Computed values

Compound	Space group	Case	Method	Result	measured
triclinic Rb4LiSn8TeI3Br8Cl8	P1, #1	-	HSEsol	net spin moment 0.00 μ_B/atom	-
rhombohedral Ti4VMo3C8	R-3m, #166	-	DFT-PBEsol	shear modulus 220 GPa; Young's modulus (Y) 534 GPa	-
orthorhombic CaCo2Sb2O8	Cmce, #64	-	r2SCAN+U	net spin moment 0.00 μ_B/atom	-
triclinic Sn17Ge2	P1, #1	temperature: 300	Boltzmann equation in PET-MAD, on a structure that the potential relaxed and DFT didn't	average κL at room temperature (MLIP, BTE) 0.62 W/mK; maximum directional lattice thermal conductivity κ_lat at room temperature (BTE with MLIP force constants) 0.68 W/mK; smallest principal value of the MLIP-based BTE lattice thermal conductivity tensor at room temperature 0.56 W/mK; ratio of κL along the most conductive direction to that along the least conductive at room temperature (Boltzmann transport, ML interatomic potential) 1.20; mean phonon thermal conductivity κph at room temperature for isotopically pure material (Boltzmann transport, machine-learned force field) 0.63 W/mK; average fractional linewidth Γ/ω at room temperature from the phonon BTE with an ML potential 3.37 %	-
LiCaN	Pca21	-	DFT-r2SCAN	heat of formation -0.73 eV/atom	LiCaN (Pnma): formation enthalpy = -217 kJ/mol, or -0.749 eV/atom (powder, high-temperature oxide melt drop solution calorimetry)
monoclinic ordered ZnSb1.5As0.5	P2_1/c, #14	temperature: 600, bands: hse06, carriers: holes, doping: 19	AMSET without the carriers' screening of phonons (r2SCAN's bands fitted to HSE06's, with spin-orbit coupling)	hole POP scattering rate at 600 K (undoped crystal) 22.3 per ps; Seebeck coefficient calculated with AMSET at 600 K and a hole concentration of 10¹⁹ cm⁻³ 346 uV/K	-
cubic KMoO3	Pm-3m, #221	-	DFT-r2SCAN	net spin moment 0.03 μ_B/atom	-
beta-tellurium trioxide	-	(01-12) slab	DFT-r2SCAN	E_surf 1.36 J/m²	-
orthorhombic Cu2PdO4	Imma, #74	-	r2SCAN+U	heat of formation -0.66 eV/atom	-
monoclinic PZT 75/25	Pm, #6	-	r2SCANh, of the electrons alone, at long wavelengths	double refraction 0.066; index of refraction 2.307	-
tetragonal PdBi2	P4/mmm, #123	-	r2SCAN+rVV10	average volume per atom 26.2 Å3/atom	PdBi2 (I4/mmm): volume = 24.46 Å³/atom (diffraction)
cubic Mg3Sn6As8	P4_332, #212	-	r2SCAN+rVV10	net spin moment 0.00 μ_B/atom	-
cubic LiMgAg6	Fm-3m, #225	(111) slab	DFT-r2SCAN	E_surf 0.89 J/m²	-
Mg2B2O5	P-1	-	DFT-HSE06	calculated direct gap Eg^dir 7.27 eV	-
trigonal Mg4Ti2O5N	P-3m1, #164	-	DFT-r2SCAN	net spin moment 0.00 μ_B/atom	-
delafossite CuAlO2	R-3m	temperature: 300	Boltzmann equation in r2SCAN	mean relative phonon linewidth at room temperature (BTE, r2SCAN) 1.82 %; proportion of κL due to wave-like phonon tunnelling at room temperature (Boltzmann equation, r2SCAN) 0.24 %	-